First-principles data

[DFT-PBE] Cs₂Na₂TeS (P2₁/m, no. 11), superlattice period 2 + 2: mean bond length at the Te site for 4-fold coordination = 3.166 Å, mean bond length at the S site for 4-fold coordination = 2.908 Å
[DFT-r2SCAN] NiAs-type chromium monotelluride: net magnetic moment μ = 1.95 μB/atom; vs lab value: saturation moment per atom = 1.23 μB (NiAs type)
[DFT-r2SCAN] BaNi₂P₂ (I4/mmm, no. 139): DOS within ~0.4 eV of EF = 0.676 states/eV per atom
[rev-vdW-DF2] WS2 (P63/mmc): mean atomic volume = 17.9 A^3/atom; vs lab value: volume = 17.68 Å³/atom (diffraction)
[PBE+D3(BJ)] PtSSe, two-dimensional crystal, 2L, parallel orientation, Se eclipsing Se: bilayer binding energy = 0.552 J/m²
[DFT-PBEsol] HfSn₃Se₈ (R3̄m, no. 166): DOS within ~0.4 eV of EF = 0.244 states/eV per atom
[PET-OMAD-S (machine-learned potential)] K4Ag2AsP (Amm2), 1 + 1 superlattice: Voigt–Reuss–Hill shear modulus = 12.70 GPa, Hill Young's modulus EH = 31.94 GPa, highest Γ-point phonon frequency of the simulation cell = 292.2 1/cm, ν_VRH = 0.257, polycrystalline longitudinal elastic wave velocity vl = 3.317 km s⁻¹, polycrystalline transverse sound velocity = 1.896 km s⁻¹
[DFT (LDA)] niobium diselenide (NbSe₂), two-dimensional crystal: DOS within ~0.2 eV of EF = 0.868 states/eV per atom
[DFT-r2SCAN] HfCo2Ge (P4/mmm): DOS within ~0.4 eV of EF = 0.707 states/eV per atom
[optB88-vdW] lead(II) bromide (PbBr₂), two-dimensional crystal, parallel-stacked bilayer with Br directly above non-interfacial Br: conduction band minimum below the vacuum level = 4.47 eV
[DFT-PBEsol] FeWSi₂ (Amm2, no. 38): net magnetic moment μ = 0.22 μB/atom
[HSEsol] 1T-titanium diselenide: calculated energy gap = 0.00 eV; vs lab value: band gap = 0.07 eV